Calculated properties

## La2FeAlO6 [P4/mmm]
MACE-MPA-0 (machine-learned potential) results
C44: 107.1 GPa
Poisson's ratio from the Hill-averaged bulk and shear moduli: 0.258
longitudinal sound speed in the polycrystalline material: 6.971 km/s
transverse acoustic velocity vT in polycrystalline form: 3.984 km/s
θD from the mean sound velocity: 581.0 K

## InVC2 [R3m]
PET-MAD-S 1.6 (machine-learned potential) results
C44: 31.17 GPa
Poisson's ratio from the Hill-averaged bulk and shear moduli: 0.360
longitudinal sound speed in the polycrystalline material: 6.002 km/s
transverse acoustic velocity vT in polycrystalline form: 2.806 km/s
θD from the mean sound velocity: 391.1 K

## Be2SbI [P3m1]
LDA results
remark: doubtful
C44: 12.26 GPa
Poisson's ratio from the Hill-averaged bulk and shear moduli: 0.249

## InP [P6_3mc], lattice parameters set to InAs values
AM05 results
C44: 24.81 GPa
Poisson's ratio from the Hill-averaged bulk and shear moduli: 0.175
longitudinal sound speed in the polycrystalline material: 4.221 km/s
transverse acoustic velocity vT in polycrystalline form: 2.648 km/s
θD from the mean sound velocity: 283.0 K
expt.: unstrained InP (F-43m): Poisson's ratio 0.292 (isotropic average of measured elastic constants), longitudinal speed of sound 5.13 km/s, Debye temperature 420 K; unstrained InP (zincblende, F-43m): transverse speed of sound 3.1 km/s (300 K)

## Hg6S2Se3Te [P3m1]
Stillinger-Weber (force field) results
C44: 17.28 GPa
Poisson's ratio from the Hill-averaged bulk and shear moduli: 0.347
longitudinal sound speed in the polycrystalline material: 3.100 km/s
transverse acoustic velocity vT in polycrystalline form: 1.502 km/s
θD from the mean sound velocity: 165.7 K

## NbMo [Pm-3m]
PET-MAD-S 1.6 (machine-learned potential) results
C44: 46.93 GPa
Poisson's ratio from the Hill-averaged bulk and shear moduli: 0.322
longitudinal sound speed in the polycrystalline material: 4.995 km/s
transverse acoustic velocity vT in polycrystalline form: 2.559 km/s
θD from the mean sound velocity: 332.9 K
expt.: Nb0.5Mo0.5 (alloy, bcc, Im-3m): Debye temperature 380 K (calorimetric)

## wurtzite InN [P6_3mc]
r²SCAN results
C44: 50.64 GPa
Poisson's ratio from the Hill-averaged bulk and shear moduli: 0.322
estimated Vickers hardness (empirical correlation): 8.520 GPa
longitudinal sound speed in the polycrystalline material: 5.602 km/s
transverse acoustic velocity vT in polycrystalline form: 2.868 km/s
θD from the mean sound velocity: 382.9 K
expt.: Vickers hardness 11.2 GPa, Debye temperature 660 K (298 K); InN (P63mc): C44 55 GPa (film, grazing-incidence inelastic x-ray scattering)

## TiN [Fm-3m], on the lattice of ScN
r²SCAN results
C44: 143.8 GPa
Poisson's ratio from the Hill-averaged bulk and shear moduli: 0.154
longitudinal sound speed in the polycrystalline material: 7.735 km/s
transverse acoustic velocity vT in polycrystalline form: 4.946 km/s
θD from the mean sound velocity: 717.8 K
expt.: unstrained TiN (Fm-3m): Poisson's ratio 0.222 (ceramic, hot isostatically pressed at 180 MPa, about 99.3% dense, vibrating discs), longitudinal speed of sound 9.4 km/s (Brillouin scattering), transverse speed of sound 5.72 km/s (Brillouin scattering), Debye temperature 650 K; unstrained TiN (cubic, Fm-3m): C44 163 GPa

## ZnHgSTe [R3m]
PET-OMAD-S (machine-learned potential) results
C44: 14.64 GPa
Poisson's ratio from the Hill-averaged bulk and shear moduli: 0.341
longitudinal sound speed in the polycrystalline material: 3.414 km/s
transverse acoustic velocity vT in polycrystalline form: 1.676 km/s
θD from the mean sound velocity: 187.9 K

## Ga7N3As3Bi [R3m]
MACE-MPA-0 (machine-learned potential) results
C44: 12.42 GPa

## InGaP2 [P-4m2], lattice parameters set to InGaAs2 values
PET-MAD-S 1.6+D3(BJ) (machine-learned potential) results
C44: 46.68 GPa
Poisson's ratio from the Hill-averaged bulk and shear moduli: 0.179
longitudinal sound speed in the polycrystalline material: 4.837 km/s
transverse acoustic velocity vT in polycrystalline form: 3.025 km/s
θD from the mean sound velocity: 338.5 K

## Ba3ZrNb2O9 [P-3m1]
MACE-MPA-0 (machine-learned potential) results
C44: 82.64 GPa